First-principles data

crystal & space group & case & theory & remark & volume [Å³ per atom] & observed \\
\hline
SnClI & Pnma, No. 62 & - & rev-vdW-DF2 & - & 31.1 & - \\
NaAuS2 & C2/m, No. 12 & - & PBEsol & - & 22.6 & - \\
ScInSe2 & P-3m1 & - & SCAN & - & 25.9 & - \\
Li4YSc3Te8 & C2/m, No. 12 & - & PBEsol & - & 25.4 & - \\
Al2NiAg3 & C2/m, No. 12 & - & HSE06 & doubtful: it relaxed to a cell whose proportions differ from the given one's by over 8% & 15.7 & - \\
InCuS & R-3m, No. 166 & - & N12 & - & 22.1 & - \\
KInBiH & P3m1 & - & r2SCAN+rVV10 & - & 28.3 & - \\
YPd2In3 & P6/mmm & - & r2SCAN & - & 21.2 & - \\
FeB & P-6m2, No. 187 & -0.75% axial strain in the [1-100] direction & HSE12s & - & 7.7 & unstrained FeB (Pnma): volume 8.23 Å³/atom (300 K, diffraction) \\
Ag3AsS4 & Pmn2_1, No. 31 & under biaxial strain of -1% in the (100) plane & HSE06 & - & 22.8 & unstrained Ag3AsS4 (Pmn21): volume 22.33 Å³/atom (diffraction) \\
Ta11NbCr4 & Pm-3m, No. 221 & - & PET-OMat-S (machine-learned potential) & - & 16.6 & - \\
Nb2VPd12 & I4/m, No. 87 & - & PBEsol & - & 14.7 & - \\
Ga6AsP5 & C222, No. 21 & +1.6% axial strain in the [010] direction & GFN1-xTB (tight binding) & - & 22.8 & - \\
GeBi2S4 & I-4m2, No. 119 & - & PBEsol & - & 23.9 & - \\
Cd6S2SeTe3 & P3m1 & - & PET-MAD-S 1.6+D3(BJ) (machine-learned potential) & - & 30.1 & - \\
Sn & Cmcm, No. 63 & under biaxial strain of +3% in the (001) plane & PBEsol & - & 39.1 & unstrained Sn (I41/amd): volume 27.05 Å³/atom (diffraction) \\
Ni5SnP & P4/mmm, No. 123 & - & LDA & - & 11.7 & - \\
C16H11IO & P1 & - & rVV10 & doubtful: the cell isn't fully relaxed & 10.8 & - \\
L12 TaCo3 & - & +1.5% axial strain in the [111] direction & PBEsol & - & 11.6 & unstrained TaCo3 (Pm-3m): volume 12.36 Å³/atom (diffraction) \\
LiLa2NbO6 & P21/c & -1.2% biaxial strain in the (001) plane & HSE06 & - & 12.7 & - \\
Re4Fe2PtCo3 & P4mm, No. 99 & - & PBEsol & doubtful & 12.6 & - \\
BiN2F5 & Immm & -1.5% biaxial strain in the (100) plane & r2SCAN+D3(BJ) & - & 16.5 & - \\
TiCoGe & P-62m, No. 189 & - & PBEsol & - & 13.3 & - \\
KNaNb2O6 & Pmm2 & - & PBEsol & - & 12.6 & - \\